DFT results

Formula  Symmetry  Case  Functional  Remark  Result  experiment
Al3InP2Sb2  R3m, no. 160  +0.5% (0001) biaxial strain  PET-OMat-S (machine-learned potential)  without LO-TO splitting  highest Γ-point phonon frequency 418 1/cm  -
Br6PdSe2  P-1, no. 2  at p = 4 GPa  HSE06+D3  -  calculated min. direct gap 2.062 eV  -
Mg2LaNbO6  R3  -  r²SCAN  without LO-TO splitting  highest Γ-point phonon frequency 708 1/cm  -
LiTiRhSi  F-43m  -  DFT-LDA  without LO-TO splitting  highest Γ-point phonon frequency 474 1/cm  -
HfYZr2  P4/mmm, no. 123  -  r²SCAN  -  enthalpy of formation 0.18 eV atom⁻¹  -
α-O2Pb  Pbcn, no. 60  +1% strain along the [100] axis, no transverse cell relaxation  GGA-PBEsol  without LO-TO splitting  highest Γ-point phonon frequency 587 1/cm  unstrained O2Pb (P42/mnm): highest zone-centre phonon = 653 cm⁻¹ (Raman)
TiCl3  R-3  at 3 GPa  HSE06+D3(BJ)  -  largest local spin magnetic moment μ_spin 0.856 Bohr magnetons  -
InGaPAs  Pmm2  -  r²SCAN  -  cell volume per atom 24.2 A^3/atom  -